RhFeO3 (Pnma)
functional: PBE+U
ΔE_f: -1.3 eV/atom

Pb2ZrTiO6 (R3m)
functional: RPBE
ΔE_f: -2.3 eV/atom

Ba2Sn (Pnma)
functional: revPBE+D3(BJ)
remark: doubtful: it includes the strain energy of another functional's geometry
ΔE_f: -0.7 eV/atom

In2SeS (P3m1), P3m1 ordered phase, 33% dissimilar pairs
functional: MACE-MPA-0+D3(BJ) (machine-learned potential)
ΔE_f: -0.5 eV/atom

YMn12B6 (R-3m)
functional: GGA-PBE
ΔE_f: -0.3 eV/atom

B4N3P (C2/m)
functional: r²SCAN+SOC
remark: doubtful: it includes the strain energy of another functional's geometry
ΔE_f: -0.7 eV/atom

HfGe2SiO8 (Pmm2)
functional: PBE+D3(BJ)
ΔE_f: -2.2 eV/atom

Li2HgSiTe4 (I-42m)
functional: GGA-PBE
remark: doubtful: it includes the strain energy of another functional's geometry
ΔE_f: -0.5 eV/atom

NbP (P6_3/mmc), starting model isostructural with NiAs
functional: AM05
ΔE_f: -1.1 eV/atom

Li3Al2Bi2 (C2/m)
functional: PET-MAD-S 1.6 (machine-learned potential)
ΔE_f: -0.2 eV/atom

CSiO4 (C222_1)
functional: SevenNet-l3i5+D3(BJ) (machine-learned potential)
ΔE_f: -1.8 eV/atom

CoAl (R-3m)
functional: GGA-PBEsol
ΔE_f: -0.2 eV/atom
experiment: CoAl (Pm-3m): formation enthalpy -110 kJ/mol (thermochemical measurement)

MoWS6 (P4mm)
functional: GGA-PBEsol
ΔE_f: -0.1 eV/atom

HfZrS4 (P-4m2)
functional: rev-vdW-DF2
remark: doubtful: it includes the strain energy of another functional's geometry
ΔE_f: -1.5 eV/atom

Fe2Co3Ni3 (Pmc2_1)
functional: GGA-PBEsol
ΔE_f: 0.0 eV/atom

CoNiSi (P3m1)
functional: DFT-LDA
remark: doubtful: it includes the strain energy of another functional's geometry
ΔE_f: -0.5 eV/atom

Ag2In (R-3m)
functional: RPBE
remark: doubtful: it includes the strain energy of another functional's geometry
ΔE_f: 0.1 eV/atom

CuTiO2 (R-3m)
functional: WC
ΔE_f: -2.1 eV/atom

Hf4TiS2Se8 (P3m1)
functional: r²SCAN
remark: doubtful: it includes the strain energy of another functional's geometry
ΔE_f: -1.6 eV/atom

RbLaMn4As4 (C2/m)
functional: MACE-MPA-0 (machine-learned potential)
ΔE_f: -0.5 eV/atom

Fe7Pt (Cmmm)
functional: GGA-PBEsol
ΔE_f: 0.0 eV/atom

In3AlO6 (R3)
functional: GGA-PBE
remark: doubtful: it includes the strain energy of another functional's geometry
ΔE_f: -1.8 eV/atom

Zr4Sb5P3 (Pm)
functional: GGA-PBE
remark: doubtful: it includes the strain energy of another functional's geometry
ΔE_f: -0.6 eV/atom

CsNaCl2 (R-3m)
functional: PET-OMAD-S (machine-learned potential)
ΔE_f: -1.9 eV/atom